Task: estimate the r²SCAN+rVV10 result for a sheet of B2NAs (C2, No. 5) (1-layer-thick film).
Answer: valence band maximum below the vacuum level 5.41 eV

Q: What does HISS give for a RaSrCdSb2(010) slab (Cmc21, No. 36) (slab thickness = 9.4 Å)?
A: The valence band maximum below the vacuum level is 2.71 eV.

Task: estimate the DFT (PBEsol) result for a (111) film of Cs2MnBr6 (roughly 12 angstroms thick, using the ordered phase's crystallographic axes, outermost cesium atoms replaced by rubidium).
Answer: valence band maximum below the vacuum level 6.05 eV

Task: estimate the SCAN+rVV10 result for a CdSiN2(010) slab (Pna21, No. 33) (slab thickness = 10.0 Å).
Answer: valence band maximum below the vacuum level 5.78 eV

Q: What does DFT (r2SCAN) give for a Cu2HgSiS3Se(010) slab (Cm, No. 8) (slab thickness = 11.6 Å)?
A: The valence band maximum below the vacuum level is 5.69 eV.

Task: estimate the hybrid DFT (HSE06) result for the (010) surface of VNbO4 (Pbcn) (11.5 Å film).
Answer: valence band maximum below the vacuum level 5.71 eV

Task: estimate the r²SCAN+D3(BJ) result for a sheet of Sn2SSe3 (P2/m, No. 10) (layer count 2).
Answer: valence band maximum below the vacuum level 6.34 eV

Task: estimate the MS1 result for a sheet of Zr3Se4Te2 (C2/m, No. 12) (1-layer-thick film).
Answer: valence band maximum below the vacuum level 5.09 eV

Task: estimate the DFT (LDA) result for an orthorhombic perovskite CdSnO3(100) slab (slab thickness = 8.4 Å).
Answer: valence band maximum below the vacuum level 6.67 eV

Q: What does SG4 give for a Cs2CaClI3(010) slab (Immm, No. 71) (slab thickness = 6.0 Å)?
A: The valence band maximum below the vacuum level is 5.66 eV.

Q: What does r²SCAN+SOC give for a HgZnS2(010) slab (Pna21, No. 33) (slab thickness = 11.9 Å)?
A: The valence band maximum below the vacuum level is 6.08 eV.

Task: estimate the TASK result for a KSnH(100) slab (Ama2, No. 40) (slab thickness = 7.0 Å).
Answer: valence band maximum below the vacuum level 2.36 eV

Task: estimate the DFT (r2SCAN) result for a La4AuBr5(010) slab (C2/m, No. 12) (slab thickness = 4.1 Å).
Answer: valence band maximum below the vacuum level 2.71 eV

Q: What does r²SCAN+D3(BJ)-ATM give for the (100) surface of AcHO2 (P21/m) (17.3 Å film)?
A: The valence band maximum below the vacuum level is 4.62 eV.

Task: estimate the DFT (r2SCAN) result for the (11-20) surface of Cd4HgSe5 (R3m) (4.3 Å film).
Answer: valence band maximum below the vacuum level 5.87 eV

Task: estimate the N12 result for a HfZrO4(110) slab (I41/amd, No. 141) (slab thickness = 7.1 Å).
Answer: valence band maximum below the vacuum level 5.12 eV

Q: What does DFT (r2SCAN) give for the (10-10) surface of MgCdZnSe3 (P63mc) (10.8 Å film)?
A: The valence band maximum below the vacuum level is 5.94 eV.

Task: estimate the DFT (r2SCAN) result for a (11-20) film of GaAl3P3As (roughly 10 angstroms thick, using the ordered phase's crystallographic axes, outermost arsenic atoms replaced by antimony).
Answer: valence band maximum below the vacuum level 5.70 eV

Task: estimate the DFT (r2SCAN) result for a Ba3Sc2Bi4(010) slab (C2/m, No. 12) (slab thickness = 9.9 Å).
Answer: valence band maximum below the vacuum level 3.62 eV

Q: What does mBEEF give for an orthorhombic inverse perovskite Sr3SiO(001) slab (slab thickness = 14.1 Å)?
A: The valence band maximum below the vacuum level is 1.92 eV.

Task: estimate the DFT (PBEsol) result for the (100) surface of RbCaF3 (P4/mbm) (12.5 Å film).
Answer: valence band maximum below the vacuum level 7.32 eV

Q: What does TASK give for a Fr5Br4I(100) slab (Immm, No. 71) (slab thickness = 5.2 Å)?
A: The valence band maximum below the vacuum level is 5.41 eV.

Q: What does r²SCAN+D3(BJ)-ATM+SOC give for a LiBa2AgP2(11-20) slab (P-6m2, No. 187) (slab thickness = 8.9 Å)?
A: The valence band maximum below the vacuum level is 3.15 eV.

Task: estimate the DFT (r2SCAN) result for the (10-10) surface of Ge2Si (P-3m1) (13.7 Å film, hydrogen-capped).
Answer: valence band maximum below the vacuum level 4.62 eV

Task: estimate the hybrid DFT (HSE06) result for the (100) surface of La2NBi (P4/nmm) (4.8 Å film).
Answer: valence band maximum below the vacuum level 3.33 eV

Q: What does r²SCAN+rVV10 give for a sheet of GeS (P63mc, No. 186) (layer count 2) (remark: doubtful)?
A: The valence band maximum below the vacuum level is 6.44 eV.
Experimentally, GeS (orthorhombic (GeS-type, Pnma)) has an ionisation energy of 5.7 eV (photoemission).

Q: What does r²SCAN+D3(BJ) give for a sheet of SiAsS (P-1, No. 2) (layer count 2)?
A: The valence band maximum below the vacuum level is 5.57 eV.

Task: estimate the DFT (r2SCAN) result for tellurium on the selenium site in a sheet of Mg2SeI2 (substitution level 1/9).
Answer: valence band maximum below the vacuum level 6.46 eV

Q: What does hybrid DFT (HSE06) give for a Cs2AgCl(001) slab (Cmcm, No. 63) (slab thickness = 14.6 Å)?
A: The valence band maximum below the vacuum level is 1.83 eV.

Q: What does EV93 give for the (11-20) surface of Mg2Pb3S3Se2 (R-3m) (6.0 Å film)?
A: The valence band maximum below the vacuum level is 4.12 eV.

Task: estimate the WC result for a LiN3(11-20) slab (R-3m, No. 166) (slab thickness = 8.1 Å).
Answer: valence band maximum below the vacuum level 5.96 eV

Q: What does hybrid DFT (HSE06) give for a tetragonal KBH4(100) slab (slab thickness = 7.0 Å)?
A: The valence band maximum below the vacuum level is 7.23 eV.